Measurements on In2Zn3S6 (P3m1) find a volume of 22.29 Å³/atom (diffraction). We ran r2SCAN+D4 on trigonal In2Zn3S6 [P3m1] and found that its mean atomic volume is 21.3 Å^3/atom.
In experiments on Ag (P63/mmc), the volume is 17.81 Å³/atom (diffraction). We ran GFN1-xTB (tight binding) on hcp Ag [P63/mmc] and found that its mean atomic volume is 18.9 Å^3/atom.
We ran EAM (force field) on Ti3TaAl8 [Imm2] and found that its mean atomic volume is 17.1 Å^3/atom.
When orthorhombic TaCrS4 [Cmmm] (-0.75% uniaxial strain parallel to [010]) is calculated with MACE-MPA-0 (machine-learned potential), the mean atomic volume is 19.1 Å^3/atom.